DFT results

HfS2 (R-3m) by r2SCAN+D3(BJ) (remark: without LO-TO splitting) -> highest optical phonon frequency at Γ 336 cm⁻¹; vs expt.: HfS2 (P-3m1): highest zone-centre phonon = 338 cm⁻¹ (Raman at room temperature)
NiAl4Sn (P4/mmm, no. 123) by LDA (remark: without LO-TO splitting) -> highest optical phonon frequency at Γ 352 cm⁻¹
RbY2InS4 (P-6m2, no. 187), (11-20) biaxial strain, ε∥ = +2%, ε⊥ = 0 by r²SCAN (remark: without LO-TO splitting) -> highest optical phonon frequency at Γ 303 cm⁻¹
lead metaniobate (C2/m, no. 12) by vdW-DF2 (remark: without LO-TO splitting) -> highest optical phonon frequency at Γ 781 cm⁻¹
NaCeSe2 (R-3m) by LDA (remark: without LO-TO splitting) -> highest optical phonon frequency at Γ 177 cm⁻¹
ordered Ta0.5Nb1.5Se (P4mm, no. 99), biaxial ε∥ = -1.5%, (001) plane by rVV10 (remark: without LO-TO splitting) -> highest optical phonon frequency at Γ 241 cm⁻¹
CeFeGe3 (I4mm, no. 107), under 5 GPa by PBEsol (remark: without LO-TO splitting) -> highest optical phonon frequency at Γ 354 cm⁻¹
ScHf4Ti (Amm2, no. 38), (100) biaxial strain, ε∥ = +2.4%, ε⊥ = 0 by PET-OMat-S (machine-learned potential) (remark: without LO-TO splitting) -> highest optical phonon frequency at Γ 195 cm⁻¹
MgHf2Sn (P4/mmm, no. 123) by PBEsol (remark: without LO-TO splitting) -> highest optical phonon frequency at Γ 268 cm⁻¹
NaBa2O6I (Fm-3m, no. 225) by r²SCAN (remark: without LO-TO splitting) -> highest optical phonon frequency at Γ 721 cm⁻¹; vs expt.: highest zone-centre phonon = 717 cm⁻¹ (powder, Raman spectroscopy)
ScSnTe (P4/nmm), +0.5% biaxial strain in the (001) plane by LDA (remark: without LO-TO splitting) -> highest optical phonon frequency at Γ 202 cm⁻¹
BSiSbN4 (R3) by MACE-MPA-0 (machine-learned potential) (remark: without LO-TO splitting) -> highest optical phonon frequency at Γ 966 cm⁻¹
Hf2CuPd (Fm-3m, no. 225) by PET-OMat-S (machine-learned potential) (remark: without LO-TO splitting) -> highest optical phonon frequency at Γ 129 cm⁻¹
Sr2ZrSnO6 (C2/m, no. 12) by r²SCAN (remark: without LO-TO splitting) -> highest optical phonon frequency at Γ 787 cm⁻¹
ordered K2Si0.5Ge0.5P2 (I222, no. 23), [001] axis strained uniaxially by +2% by r²SCAN (remark: without LO-TO splitting) -> highest optical phonon frequency at Γ 445 cm⁻¹
Cd4HgTe5 (R3m), +4.5% shear strain between [11-20] and [0001] by Stillinger-Weber (force field) (remark: without LO-TO splitting) -> highest optical phonon frequency at Γ 204 cm⁻¹